{"formula": "(110)-oriented tetragonal MgAu2Bi surface", "sg": "P4/mmm, #123", "case": "7.3 Å slab", "xc": "r²SCAN+D4", "DOS near EF (about ±0.2 eV) [states/eV per atom]": 0.365}
{"formula": "trigonal CaZn2P2", "sg": "P-3m1, #164", "case": "Se_P, substitution level 1/12", "xc": "r²SCAN", "substitutional energy [eV]": 0.3}
{"formula": "(010)-oriented monoclinic La6P5S surface", "sg": "C2/m, #12", "case": "12.6 Å slab", "xc": "HSE", "WF [eV]": 2.9}
{"formula": "orthorhombic Cs3AuGe4", "sg": "Pmmn, #59", "xc": "vdW-DF3-opt1", "remark": "doubtful: it includes the strain energy of another functional's geometry", "E_f [eV per atom]": -0.3}
{"formula": "CoAlGe", "sg": "P4/nmm", "case": "(100) surface, 7.8 Å film", "xc": "optB86b-vdW", "remark": "doubtful: it includes the strain energy of another functional's geometry", "E_surf [J/m^2]": 1.6}
{"formula": "cubic W (tungsten)", "sg": "Im-3m, #229", "xc": "TPSS", "DOS near EF (about ±0.4 eV) [states/eV per atom]": 0.498}
{"formula": "wurtzite-stannite Cu2CdGeS4", "sg": "Pmn21", "xc": "MS0", "calculated maximum gap around the Fermi energy [eV]": 0.792, "calculated ε(lowest unoccupied) − ε(highest occupied) [eV]": 0.792, "experiment": "band gap 2.04 eV (powder, external quantum efficiency edge)"}
{"formula": "Zr2BiO2", "sg": "I4/mmm", "xc": "GGA-PBEsol", "remark": "doubtful: it relaxed to a cell whose proportions differ from the given one's by over 8%", "mean atomic volume [Å³/atom]": 16}
{"formula": "MoB", "case": "(100) film, about 8 Å thick, with Fe for the outermost Mo", "xc": "optB86b-vdW", "net magnetization [Bohr magnetons per atom]": 0.4}
{"formula": "CrVO4-type aluminum phosphate", "case": "neutral Vac_P, 48-atom simulation cell, with respect to the elemental phases", "xc": "GGA-PBEsol", "formation enthalpy [eV]": 15.6}
{"formula": "(010)-oriented monoclinic YWO4 surface", "sg": "C2/c, #15", "case": "10.9 Å slab", "xc": "r²SCAN", "mean nearest-neighbour distance [Å]": 1.940, "film thickness (nucleus to nucleus) [Å]": 10.25, "shortest nearest-neighbor distance [Å]": 1.799}
{"formula": "(001)-oriented tetragonal LaRh4Sn6 surface", "sg": "I-42m, #121", "case": "4.8 Å slab", "xc": "PET-OMat-S (machine-learned potential)", "E_surf [J/m^2]": 0.9}